lithium gallium sulfide (LiGaS2) (Pmn2_1), (100) facet, film thickness 17.1 Å by HSE06@PBE → CBM depth below vacuum 3.54 eV
MoP (P-6m2) by PBEsol → average DOS within approximately ±0.2 eV of the Fermi level 0.384 states/eV per atom, mean Fermi velocity ⟨vF⟩ 6.289 10⁵ m/s
SnSiO4 (P2), Sb substituting for Sn (site 2 of 2), 1 in 6 by HSE06@PBE → theoretical largest energy gap near the Fermi level 1.957 eV, theoretical gap between the highest occupied and lowest unoccupied levels 1.475 eV, cell spin magnetic moment 1 Bohr magnetons, maximum site-projected spin moment 0.176 Bohr magnetons
Cd4S2SeTe (Cm) by PBEsol → volume per atom 27.8 Å3/atom
rubidium thallium oxide (RbTlO) (P4/nmm), (100) facet, film thickness 5.1 Å by HSE06@PBE → valence band maximum below the vacuum level 4.29 eV
cobalt vanadium oxide (CoV2O6) (C2/m), substitutional titanium on the vanadium site, substituted fraction x = 1/6 by PBEsol+U → cell spin magnetic moment 10 Bohr magnetons, maximum site-projected spin moment 3.030 Bohr magnetons
ordered Ge1.5Si1.5N4 (P-6) by HSE06@PBE → theoretical largest energy gap near the Fermi level 4.769 eV, theoretical gap between the highest occupied and lowest unoccupied levels 4.769 eV
GeSi3C3Sn (P3m1) by PBEsol → average DOS within approximately ±0.4 eV of the Fermi level 0.148 states/eV per atom
ordered Ta0.5Nb0.5C, film with its surfaces parallel to the (110) planes, slab thickness ca. 11 Å, Miller indices {100} in the underlying cubic lattice, Hf substitution at the outermost Nb positions by PW91 (remark: doubtful) → average DOS within approximately ±0.2 eV of the Fermi level 0.337 states/eV per atom
In2GaB3N6 (P-6) by MACE-MPA-0 (machine-learned potential) (remark: doubtful: it includes the strain energy of another functional's geometry) → heat of formation -0.24 eV atom⁻¹
α-SnO (P4/nmm), sheet, 4 layers by PBE+D3(BJ) → CBM depth below vacuum 3.91 eV; vs measured: SnO (P4/nmm): electron affinity 3.8 eV (printed film about 4 nm thick, UPS)
tin lead oxide (SnPb3O4) (I4mm) by r²SCAN+rVV10 → harmonic mean of the directional hole effective masses 3.407 m0
SiO2 (P-1), neutral oxygen self-interstitial, in the oxygen-rich limit, using a cell of 36 atoms by LDA (remark: doubtful: it includes the strain energy of another functional's geometry) → energy of formation 1.63 eV
RhCuAl4 intermetallic (I422), neutral aluminum vacancy, 24-atom supercell, elemental reference states by PBE → energy of formation 1.56 eV
In2GaSe4, neutral In vacancy (4-fold site) in a sheet, 28-atom cell by PW91 (remark: doubtful) → vacuum work function 5.10 eV
RhAl3 intermetallic (P-6m2), (11-20) facet, film thickness 7.3 Å by MACE-MPA-0 (machine-learned potential) → specific surface energy 1.34 J m-2
GeSb2Se2Te2 (R3m), P substituting for Se (6-fold site), 1 in 8 by r²SCAN+rVV10 → a 4.079 Å, average bond length at the dopant site (6 nearest neighbors) 2.880 Å, relative change in mean atomic volume -1.696 %
magnesium chloride (MgCl2) (P4_2/mnm), neutral magnesium vacancy, 24-atom supercell at -1% equibiaxial strain parallel to (001), Mg-rich growth conditions by PBE → energy of formation 7.64 eV
niobium oxide (Nb2O5) (Pmmn), (010) facet, film thickness 12.9 Å by PBEsol → valence band maximum below the vacuum level 5.80 eV; vs measured: Nb2O5 (phase not stated): ionisation energy 7.79 eV
tantalum niobium vanadium nitride (TaNb2V2N5) (P3m1), substitutional chromium on the vanadium site (site 2 of 2), dopant: Cr, 25% by PW91 (remark: doubtful: the average over energy may be far from the value at the Fermi level itself, and can even change the other way) → average DOS within approximately ±0.4 eV of the Fermi level 0.261 states/eV per atom
BiSbTe3 (R3m), 2D slab, layer count 1 by r²SCAN+D3(BJ) → conduction-band effective mass 0.11 m0
ε-TiO by LDA → volume per atom 9.8 Å3/atom; vs measured: TiO (Fm-3m): volume 9.11 Å³/atom (diffraction)
fcc Rh by r2SCAN → average DOS within approximately ±0.4 eV of the Fermi level 1.329 states/eV per atom
indium sulfide (InS) (P6_3/mmc), 2D slab, N = 4 layers by PBE+D3(BJ) → CBM depth below vacuum 4.86 eV